Simulation summary

formula	symmetry	system	expt.	theory	remark	result
YNbO₄	P-4m2, #115	at a pressure of 8 GPa	YNbO4 (C2/c) at ambient pressure: band gap = 4.4 eV (transmittance)	DFT-PBEsol	-	computed smallest direct gap 2.088 eV
InBBi₂	R3m, #160	-	-	PET-OMAD-S (machine-learned potential)	-	volume 26.5 Å³ per atom
InGa₃B₄O₁₂	R32, #155	-0.8% equibiaxial strain in (0001)	-	HSE06@PBE	-	computed band gap 4.17 eV
ZrPtNi₂Si₄	Pm, #6	-	-	DFT-PBEsol	-	volume 14.0 Å³ per atom
MgCo₂O₄	Pmmn, #59	-1.2% equibiaxial strain in (100)	-	DFT-r2SCAN	doubtful	hole mass (harmonic mean over directions) 3.237 m_e
MgSiAs₂	P3m1, #156	-	-	DFT-PBE	-	energy of formation -0.15 eV per atom
ZrGe₂SiO₈	Cmm2, #35	-	-	HSEsol	-	computed smallest direct gap 4.323 eV
Y₂CdS₄ thiospinel	-	+3% equibiaxial strain in (001)	-	DFT-PBEsol	-	mean electron mass 0.22 electron masses
MgZn₃S₃Te	P3m1, #156	[11-20] axis strained uniaxially by +3%	-	DFT-PBEsol	-	volume 22.4 Å³ per atom
wurtzite BeTe	-	-	BeTe (F-43m): smallest direct gap = 4.1 eV (298 K)	GW (G0W0@PBEsol)	-	computed smallest direct gap 3.679 eV
AgCuAl₂S₄	I-4, #82	-	-	DFT-PBE	-	elastic Debye temperature 335.7 K
Fe₅Co₂Ni₃	P2/m, #10	+2% strain along [010], no Poisson relaxation	-	DFT-PBE	-	net moment 1.77 μB per atom
Sn₂SiGeO₈	Imm2, #44	-	-	LAK	-	computed smallest direct gap 2.708 eV
AlB₃N₄	Imm2, #44	at a pressure of 1.5 GPa	-	rev-vdW-DF2	doubtful	hole mass (harmonic mean over directions) 1.125 m_e
IrWO₅	Amm2, #38	-	-	DFT-PBE	-	volume 13.4 Å³ per atom
Ba₆SiN₂Te	P-6m2, #187	-	-	MACE-MPA-0 (machine-learned potential)	-	energy of formation -0.64 eV per atom